Calculated properties

| compound | space group | system | experiment | theory | remark | result |
|---|---|---|---|---|---|---|
| Ca6N2SbAs | Fm-3m | -1.2% biaxial strain in the (110) plane | - | DFT (PBE) | - | calculated bandgap energy 0.50 eV |
| tetragonal Sr2ZrSnO6 | P4/mmm | - | - | DFT (PBE) | doubtful | orientationally averaged effective hole mass (harmonic average) 1.395 m0 |
| rhombohedral NaSbS2 | R-3m | - | - | mBJ | doubtful | orientationally averaged effective hole mass (harmonic average) 0.949 m0 |
| monoclinic Ru3RhCo2Al6 | Cm | -2.4% isotropic strain within the (001) plane | - | PET-OMat-S (machine-learned potential) | - | strain energy per atom 19.48 meV/atom; mean in-plane stress (negative in compression) -10.60 GPa |
| CaTl2Sn | P4/mmm | - | - | DFT (r2SCAN) | - | mass density 8.494 g cm⁻³; mean NN distance 3.359 angstrom; unit-cell edge length a 4.751 angstrom; cell parameter along the c axis 4.917 angstrom; average distance from the Tl site to its 12 nearest neighbors 3.399 angstrom |
| monoclinic Al2SnWO8 | Cm | - | - | PET-MAD-S 1.6 (machine-learned potential) | - | lowest optical phonon frequency at Γ (imaginary shown as negative) 52.33 cm⁻¹ |
| trigonal Ru2PtNi | P3m1 | -0.5% isotropic strain within the (0001) plane | - | DFT-LDA | doubtful: the average over energy may be far from the value at the Fermi level itself, and can even change the other way | DOS within ~0.2 eV of EF 1.285 states/eV per atom |
| hexagonal Y3CdAlS7 | P63 | +1.5% isotropic strain within the (0001) plane | - | DFT (PBEsol) | - | strain perpendicular to the (0001) plane -1.497 % |
| monoclinic Sn4Se5S3 | Cm | +1% [100] uniaxial strain | - | DFT (PBE) | - | calculated bandgap energy 0.39 eV |
| monoclinic InGa3Al2P6 | Cm | +0.8% isotropic strain within the (100) plane | - | DFT (PBE) | - | unit-cell edge length a 20.46 angstrom; cell length b 3.975 angstrom; cell parameter along the c axis 6.887 angstrom; mass density 3.548 g cm⁻³; mean NN distance 2.398 angstrom; minimum distance from Al to its nearest neighbors 2.357 angstrom |
| Bi2InSbS6 | - | 2D form | - | PBEsol+D3(BJ) | - | calculated bandgap energy 0.97 eV |
| rock-salt BN | - | - | BN (F-43m): volume = 5.91 Å³/atom (diffraction) | PET-OMAD-S (machine-learned potential) | - | volume 5.3 A^3/atom |
| rhombohedral YInAlGaO6 | R3 | -0.5% isotropic strain within the (0001) plane | - | DFT (r2SCAN) | - | effective mass of electrons 0.36 m0 |
| orthorhombic TlPbCl2Br | Pmma | pressurized to 1.5 GPa | - | DFT (PBEsol) | - | volume 32.8 A^3/atom |
| K2ReBr6 | Fm-3m | on the lattice of K2ReCl6 | - | HSE06@PBE | - | calculated bandgap energy 2.20 eV |
| trigonal Sn6C5Ge | P3m1 | - | - | PBE+D3 | - | calculated bandgap energy 0.00 eV |
| rhombohedral InGaNSb | R3m | under biaxial strain of +2.4% in the (10-10) plane, other dimensions fixed | - | DFT (PBE) | - | mean NN distance 2.230 angstrom; minimum distance from N to its nearest neighbors 1.962 angstrom; longest N bond length in the first coordination shell 1.962 angstrom |
| tetragonal WSi2 | - | - | Debye temperature = 715 K | DFT (PBE) | - | isotropic aggregate VS 4.424 km/s; Debye temperature ΘD from the average sound velocity 605.7 K |
| Ga2TeSe | - | sheet | - | DFT (PBEsol) | doubtful | E_vac − E_VBM 5.11 eV |
| rhombohedral Co4GeSi3 | R3 | -1% isotropic strain within the (0001) plane | - | GFN1-xTB (tight binding) | - | strain energy per atom 1.867 meV/atom; mean in-plane stress (negative in compression) -2.681 GPa |
| Ga2AlP2As | P3m1 | - | - | GW (G₀W₀@PBE) | - | calculated min. direct gap 2.207 eV |
| ScFeCl6 | - | sheet, +1% biaxial strain in its plane | - | hybrid DFT (HSE06) | - | largest atomic spin magnetic moment 4.081 Bohr magnetons |
| tetragonal WSO6 | P4mm | - | - | PET-OMAD-S (machine-learned potential) | - | highest phonon frequency at q = 0 for the cell used in the calculation 1276 cm⁻¹ |
| orthorhombic ZrPtSi2 | Pmma | - | - | DFT (r2SCAN) | - | calculated bandgap energy 0.00 eV |